How well do first-principles methods describe Ca3Ga4O9 (Cmm2)?

Volume. Calculations give 13.16 Å³/atom with r2SCAN+rVV10, 13.42 Å³/atom with HSE06, 13.14 Å³/atom with r2SCAN0 and 13.31 Å³/atom with r2SCAN. Measurements give 13.39 Å³/atom (diffraction).